{"formula": "Cu4PtNi2Al", "sg": "R-3m", "xc": "DFT-PBEsol", "V/N [Å3/atom]": 11.9}
{"formula": "scandia", "sg": "R-3c", "case": "-1% uniaxial strain along [1-100]", "xc": "rigid-ion Morse (force field)", "V/N [Å3/atom]": 11.7, "expt.": "unstrained Sc2O3 (Ia-3): volume = 11.89 Å³/atom (296 K, diffraction)"}
{"formula": "SrBaTi2O6", "sg": "Amm2", "xc": "DFT-PBE", "V/N [Å3/atom]": 12.8}
{"formula": "CaMgOS", "sg": "R3m", "case": "at 7.5 GPa", "xc": "PET-OMat-S (machine-learned potential)", "V/N [Å3/atom]": 14.8}
{"formula": "Ta5MoN6", "sg": "P-6m2", "xc": "vdW-DF-C09", "V/N [Å3/atom]": 10.6}
{"formula": "griceite (lithium fluoride)", "xc": "SevenNet-0 (machine-learned potential)", "V/N [Å3/atom]": 8.5, "expt.": "volume = 8.17 Å³/atom (diffraction)"}
{"formula": "Ba2LaTaO6", "sg": "R-3", "xc": "MACE-MPA-0+D3(BJ) (machine-learned potential)", "V/N [Å3/atom]": 16.3}
{"formula": "disilicon dinitride oxide", "sg": "Cmc2_1", "case": "+2.4% biaxial strain in the (001) plane", "xc": "DFT-PBE", "V/N [Å3/atom]": 12.8, "expt.": "unstrained Si2N2O (Cmc21): volume = 11.70 Å³/atom (diffraction)"}
{"formula": "Y2CuGa8", "sg": "P4/mmm", "case": "+0.5% uniaxial strain along [100]", "xc": "DFT-PBE", "V/N [Å3/atom]": 19.0}
{"formula": "Sc2InN3", "sg": "I4/mmm", "xc": "PET-OMat-S (machine-learned potential)", "V/N [Å3/atom]": 12.1}
{"formula": "fcc aluminum", "case": "at 4 GPa", "xc": "EAM (force field)", "V/N [Å3/atom]": 15.7, "expt.": "Al (Fm-3m) at ambient pressure: volume = 16.41 Å³/atom (diffraction)"}
{"formula": "PbSnSSe", "sg": "Pmm2", "xc": "DFT-PBE", "V/N [Å3/atom]": 28.2}